SrLa2In (Fm-3m, no. 225) by PBE+D3(BJ)+SOC → electronic DOS in a window of about ±0.4 eV centered on the Fermi energy 1.137 states/eV per atom
ordered NiGe0.25Si0.75 (R3, no. 146), palladium atom occupying a nickel lattice site (next to 1 Ge, 6 Ni and 6 Si), 6.25% Pd by DFT (PBEsol) → electronic DOS in a window of about ±0.4 eV centered on the Fermi energy 0.393 states/eV per atom
KBa3 (P63/mmc, no. 194) by DFT (PBEsol) → electronic DOS in a window of about ±0.4 eV centered on the Fermi energy 1.565 states/eV per atom
CSi5 (P3m1, no. 156), neutral silicon vacancy (site 1 of 5), 24-atom cell by GFN1-xTB (tight binding) → electronic DOS in a window of about ±0.4 eV centered on the Fermi energy 0.343 states/eV per atom
BaPbGe2 (C2/m, no. 12) by DFT (r2SCAN) (remark: doubtful) → electronic DOS in a window of about ±0.4 eV centered on the Fermi energy 0.418 states/eV per atom
GeSi3C3Sn (R3m), neutral H interstitial, 32-atom cell by DFT (r2SCAN) → electronic DOS in a window of about ±0.4 eV centered on the Fermi energy 0.078 states/eV per atom
B1 ZrN, neutral interstitial hydrogen atom, 32-atom cell by AM05 → electronic DOS in a window of about ±0.4 eV centered on the Fermi energy 0.302 states/eV per atom
LaFeO3 (Pm-3m, no. 221) by DFT (PBE) → electronic DOS in a window of about ±0.4 eV centered on the Fermi energy 0.461 states/eV per atom, spin polarisation of the electronic states near the Fermi level -61.35 %, largest on-site spin moment 2.385 μB [measured: LaFeO3 (Pnma): ordered moment 3.77 μB (powder, for Fe, time-of-flight neutron diffraction)]